Calculated properties

According to PBE, orthorhombic TiSi (space group Cmmm) has a mean atomic volume of 14.6 Å3/atom.
At the PBEsol+U level, rhombohedral AlFeO3 (space group R32) (at 6 GPa) shows a total magnetic moment per atom of 0.00 μ_B/atom. Measurements on AlFeO3 (orthorhombic, Pna21) at ambient pressure find a saturation moment per atom of 0.08 μB (powder, approximate, spontaneous magnetization per Fe).
According to PET-OMat-S (machine-learned potential), monoclinic Al6N5P (space group Cm) has a θD from the mean sound velocity of 786.8 K.
According to PET-OMat-S (machine-learned potential), hexagonal MoN (space group P6_3/mmc) (-3% biaxial strain in the (0001) plane) has a mean atomic volume of 9.7 Å3/atom. Measurements on unstrained MoN (P63mc) find a volume of 10.01 Å³/atom (diffraction).
According to rev-vdW-DF2, monoclinic TiSiP2I2 (space group Pm) has a mean atomic volume of 25.6 Å3/atom.
According to PBEsol, tetragonal ZnPbH4 (space group P4/mmm) (remark: doubtful: it relaxed to a cell whose proportions differ from the given one's by over 8%) has a formation enthalpy of 0.40 eV/atom.
According to PBEsol, orthorhombic Ca3NAs (+0.5% biaxial strain in the (010) plane) has a distance from calcium to the furthest atom in its first coordination sphere of 2.386 Å and a strain component in the direction normal to (010) of -0.246 %.
According to PET-OMAD-S (machine-learned potential), cubic NbWCaKO6 (space group F-43m) (at 2.5 GPa) has a mean atomic volume of 12.2 Å3/atom.
According to PBE, trigonal MoVN2 (space group P-3m1) has a mean atomic volume of 9.4 Å3/atom.
According to PBEsol, orthorhombic CaGe6N8 (space group Imm2) has a mean atomic volume of 13.6 Å3/atom.
According to PBEsol, PbSiGe2 (space group R3m) (-3% uniaxial strain along [1-100], other dimensions held) has a mean nearest-neighbour distance of 2.455 Å, a distance from germanium to the closest atom in its first coordination shell of 2.370 Å and a distance from germanium to the furthest atom in its first coordination sphere of 2.718 Å.
According to r²SCAN, alpha-SrSi2 (-4.5% biaxial strain in the (111) plane) has a mean atomic volume of 21.8 Å3/atom. In experiments on unstrained SrSi2 (P4332), the volume is 23.26 Å³/atom (diffraction).